Computed values

Formula  Symmetry  System  Functional  Result  expt.
TaNbO2S2  #8  +1.6% biaxial strain in the (100) plane  rev-vdW-DF2  D(E) averaged from about 0.2 eV below to about 0.2 eV above E_F 0.435 states/eV per atom  -
tetradymite-type Sb2SeTe2  #166  -0.75% biaxial strain in the (0001) plane  PBE+D3(BJ)  strain energy 0.862 meV/atom; avg. in-plane stress (+ = tension) -0.608 GPa  -
ZrSe2  #14  -  HSE06@PBE  calculated energy band gap 1.14 eV  ZrSe2 (P-3m1): band gap 1.12 eV (single crystal, optical absorption)
Na2Zn2CS  #99  -  DFT (PBEsol)  directional harmonic mean hole mass ⟨1/m_h*⟩⁻¹ 0.858 m0  -